{"compound": "TiFeAs", "space_group": "P4/nmm", "system": "double counting: fixed, kelvin: 600", "method": "PBEsol+DMFT at 600 K with a fixed double counting", "magnetic ions' share of the states at the poorer edge of the gap by DMFT, taken as 0 if there is no gap or a wide band sets it [%]": 0.0}
{"compound": "rhombohedral zirconium monohydride", "space_group": "R-3m", "method": "r2SCAN", "density [g/cm³]": 5.75, "energy above competing phases [meV/atom]": 89, "cohesive energy [eV/atom]": 4.41, "states at Fermi level [per eV per atom]": 0.60}
{"compound": "RbCdBrCl2", "space_group": "P4/mbm", "method": "PBEsol", "volume [Å³/atom]": 28.3}
{"compound": "V2CAs", "space_group": "P63/mmc", "method": "r2SCAN", "volume [Å³/atom]": 11.8}
{"compound": "orthorhombic ZnYCsSe3", "space_group": "Cmcm", "experiment": "band gap = 2.29 eV (orthorhombic, single crystal, (001) face)", "method": "G0W0@r²SCAN", "least direct gap by G0W0 from r2SCAN [eV]": 3.81, "excess of the least direct gap over the band gap by G0W0 from r2SCAN [eV]": 0.02}
{"compound": "Li2CrSb", "space_group": "I4/mmm", "method": "PBE", "magnetic moment [μB/atom]": 0.00}
{"compound": "monoclinic PtIr2OsSi4", "space_group": "Pm", "system": "no spin", "method": "r2SCAN", "shear modulus [GPa]": 107, "Young's modulus [GPa]": 277}
{"compound": "rhombohedral Zr3N3SF", "space_group": "R-3m", "method": "r²SCAN+rVV10", "density [g/cm³]": 5.47, "energy above competing phases [meV/atom]": 51, "cohesive energy [eV/atom]": 6.84}
{"compound": "α-NaFeO2", "space_group": "R-3m", "experiment": "NaFeO2 (Pna21): volume = 13.60 Å³/atom (diffraction)", "method": "r2SCAN", "volume [Å³/atom]": 10.5}
{"compound": "trigonal BeMgS2", "space_group": "P3m1", "method": "r²SCANh", "calculated band gap [eV]": 3.97}
{"compound": "Cs3ThCl7", "space_group": "R-3m", "method": "r²SCAN+rVV10", "magnetic moment [μB/atom]": 0.00}
{"compound": "Nb2S2F", "space_group": "C2/m", "system": "no spin", "method": "PBE", "volume [Å³/atom]": 16.4}
{"compound": "monoclinic NiFeAs2", "space_group": "P2_1/m", "method": "r2SCAN", "formation energy [eV/atom]": -0.18}
{"compound": "L21 AlPd2Sc", "method": "PBE", "formation energy [eV/atom]": -0.94}
{"compound": "orthorhombic NbI2Br2", "space_group": "Immm", "method": "r²SCAN+D4", "density [g/cm³]": 5.02, "energy above competing phases [meV/atom]": -18}
{"compound": "PbRuO3", "space_group": "Fd-3m", "method": "r²SCAN+rVV10", "density [g/cm³]": 8.80, "energy above competing phases [meV/atom]": 66, "cohesive energy [eV/atom]": 4.88, "states at Fermi level [per eV per atom]": 0.37}